DFT results

formula & space group & system & functional & remark & maximum zone-center phonon frequency (no LO-TO splitting) [1/cm] & experimental value \\
\hline
Be3CdS3Se & R3m & - & r2SCAN & without LO-TO splitting & 623 & - \\
LaAgO$_{2}$ & R$\bar{3}$m & -1% uniaxial strain along [0001] & PET-OMAD-S (machine-learned potential) & without LO-TO splitting & 564 & - \\
ordered AlP$_{0.5}$Sb$_{0.5}$ & R3m & +2% biaxial strain in the (0001) plane, other dimensions held & PBEsol & without LO-TO splitting & 400 & - \\
YGa$_{2}$AlN$_{4}$ & P3m1 & - & PET-OMAD-S (machine-learned potential) & without LO-TO splitting & 730 & - \\
CsCl-type PdAl & - & at 10 GPa & r2SCAN & without LO-TO splitting & 271 & - \\
AgGaO$_{2}$ & I$\bar{4}$2d & - & MACE-MPA-0 (machine-learned potential) & without LO-TO splitting & 670 & AgGaO2 (3-layer polytype, R-3m): highest zone-centre phonon = 674 cm⁻¹ (powder, Raman) \\
MgLu & Pm$\bar{3}$m & - & r2SCAN & without LO-TO splitting & 235 & - \\
Mg$_{2}$CdZnS$_{4}$ & I$\bar{4}$2m & -1.2% biaxial strain in the (001) plane & PBE & without LO-TO splitting & 340 & - \\